Simulation summary

Crystal; Symmetry; experiment; Functional; Remark; Net moment [μB/atom]
cubic GdAs (gadolinium monoarsenide); Fm-3m; -; B3LYP; in its own antiferromagnetic order; 0.0
blythite (Mn5Si3O12); -; -; DFT (r2SCAN); -; 1.1
distorted inverse spinel lithium copper vanadate; -; saturation moment per atom 0.1643 μB (single crystal, in a saturating field, along c, 1.3 K, pulsed-field magnetisation); r²SCANh; in its own antiferromagnetic order; 0.0
Heusler Ru2MnSi; -; -; rVV10; in its own antiferromagnetic order; 0.0
monoclinic CrCl3 (chromium trichloride); C2/m; CrCl3 (rhombohedral low-temperature phase, R-3): saturation moment per atom 0.75 μB (in a saturating field, 2 K, magnetization); vdW-DF3-opt2; -; 0.8
Ni2TiSn; Fm-3m; -; hybrid DFT (HSE06); -; 0.0
cubic RuO2 (ruthenium oxide); Pa-3; -; r²SCANh; in its own antiferromagnetic order; 0.0
orthorhombic Rb2CuCl4 (rubidium tetrachlorocuprate(II)); Cmce; -; BLYP; -; 0.1
K2Mn(SO4)2·2H2O; P-1; -; revPBE; "it relaxed far from the starting structure; in its own antiferromagnetic order"; 0.0
spinel ZFO; Fd-3m; -; BLYP; in its own antiferromagnetic order; 0.0
rock-salt uranium(II) oxide; -; -; optB88-vdW; -; 1.0
kagome-staircase nickel orthovanadate; -; -; DFT (PBEsol); in its own antiferromagnetic order; 0.0
layered LiVO2; -; -; MS2; in its own antiferromagnetic order; 0.0
hexagonal dipalladium silicide; -; -; BLYP; -; 0.0
hcp Tm; P63/mmc; saturation moment per atom 7.1 μB (hcp); DFT (r2SCAN); 4f moments left out; 0.6
B20 FeGe; P213; saturation moment per atom 0.5 μB (cubic B20); optB86b-vdW; -; 0.5